Calculated properties

Be2Hg2Se3Te [R3m]; N12; elastic constant C44: 14.26 GPa; ν_VRH: 0.348; polycrystalline longitudinal sound velocity: 3.299 km s⁻¹; transverse wave speed cT in a polycrystalline solid: 1.593 km s⁻¹; elastic-constant Debye temperature TD: 184.4 K
AlInPSb [R3m], same cell size and shape as InAlAsSb; HSE; computed VBM–CBM gap: 0.20 eV
RuB2-type B2Os, (001) biaxial strain, ε = -1%; AM05; cell volume per atom: 8.9 A^3/atom [experiment: unstrained B2Os (Pmmn): volume = 9.18 Å³/atom (diffraction)]
CuRh2Ta [Fm-3m]; r2SCAN-L; cell volume per atom: 14.4 A^3/atom
PtS [P42/m]; GGA-PBEsol; cell volume per atom: 16.8 A^3/atom [experiment: PtS (P42/mmc): volume = 18.36 Å³/atom (diffraction)]
GeLaRh [P-6m2], same cell size and shape as LaNiGe; r²SCAN; ⟨dNN⟩: 2.662 Å; mean distance between the rhodium site and the 3 closest atoms: 2.384 Å
Mo3B2 [P4/mbm]; GGA-PBEsol; DOS near EF (about ±0.2 eV): 0.486 states/eV per atom
LaTaPO [P4/nmm]; HSE03+SOC; cell volume per atom: 18.6 A^3/atom
Hg3MgSSe2Te [Cm], (100) biaxial strain, ε = +2.4%; SevenNet-l3i5+D3(BJ) (machine-learned potential); strain energy: 6.918 meV/atom; avg. in-plane stress (+ = tension): 1.578 GPa
WBiO4 [Pnc2]; GGA-PBEsol; cell volume per atom: 14.1 A^3/atom
B4CaTi [P6/mmm]; GGA-PBEsol; ρ(300 K): 13.1 uOhm cm
CoIr3Nb2 [R-3m]; HSE (remark: doubtful: the cell isn't fully relaxed); net magnetic moment μ: 0.59 μB per atom
HgK2Se4Sn [I-42m], at 2 gigapascals; LC-ωPBE; computed VBM–CBM gap: 7.10 eV [experiment: HgK2Se4Sn (tetragonal) at ambient pressure: band gap = 2.01 eV]
NScSnZr [P63mc]; MACE-MPA-0 (machine-learned potential) (remark: without LO-TO splitting); highest-frequency Γ mode without LO–TO splitting: 428 1/cm
Ti2SnN [P63/mmc]; r2SCAN+SOC; enthalpy of formation: -1.17 eV atom⁻¹
Ge2Pt [Pnnm]; r2SCAN+SOC; DOS near EF (about ±0.2 eV): 0.359 states/eV per atom
PbS4Sn2Zn [Cm], (100) biaxial strain, ε = +3%; GGA-PBEsol; computed Eg (direct): 0.881 eV
BeMgSe2 [P-4m2]; GGA-PBEsol; lowest q = 0 optical phonon frequency ν_opt (minus sign if imaginary): 98.01 1/cm; average high-frequency dielectric constant: 5.520; long-wavelength index of refraction (isotropic average): 2.349; birefringence (ne − no): -0.009
Pb2SeTe [R-3m]; GGA-PBEsol; elastic constant C33: 69.53 GPa; elastic constant C44: 46.59 GPa; ν_VRH: 0.257; polycrystalline longitudinal sound velocity: 3.227 km s⁻¹; transverse wave speed cT in a polycrystalline solid: 1.845 km s⁻¹; elastic-constant Debye temperature TD: 194.7 K
InO6Rb3Tl2 [C2/m]; MACE-MPA-0 (machine-learned potential); B0: 71 GPa
Ir2ScTa [Pm]; GGA-PBEsol; ν_VRH: 0.394; polycrystalline longitudinal sound velocity: 4.252 km s⁻¹; transverse wave speed cT in a polycrystalline solid: 1.775 km s⁻¹; elastic-constant Debye temperature TD: 236.8 K
BO4V [I41/amd]; r²SCAN; orientationally averaged effective hole mass (harmonic average): 1.878 m_e; shear modulus (VRH average): 181.1 GPa; VRH Young's modulus: 447.4 GPa; elastic constant C11: 534.7 GPa; elastic constant C12: 59.99 GPa
Ti3NiN [Cmcm], on the lattice of Zr3NiN; optPBE-vdW; DOS near EF (about ±0.2 eV): 0.937 states/eV per atom
Cu2I4Mn [I-42m]; r²SCAN; effective mass of electrons: 2.38 m_e
Cu2O4SnZn [C2/m]; rigid-ion Morse (force field) (remark: without LO-TO splitting); highest-frequency Γ mode without LO–TO splitting: 851 1/cm
F2La2SSe [Imm2]; GGA-PBEsol; static dielectric constant ε0: 18.6
B2BaO6SrZn [Cm]; r²SCAN (remark: without LO-TO splitting); highest-frequency Γ mode without LO–TO splitting: 1243 1/cm
In2Sb2Se3Te3 [Pm]; HSE06+D3(BJ); computed VBM–CBM gap: 0.42 eV
Na4P2Ra [R-3m]; GGA-PBEsol; enthalpy of formation: -0.48 eV atom⁻¹
F6MoSr [P312]; HSE; enthalpy of formation: -3.19 eV atom⁻¹
MgPd2Sc3 [P4/mmm]; PET-MAD-S 1.6 (machine-learned potential); B0: 66 GPa
CuHgNaSe4Sn [I-4], (110) biaxial strain, ε = -2.4%; GGA-PBEsol (remark: without LO-TO splitting); highest-frequency Γ mode without LO–TO splitting: 238 1/cm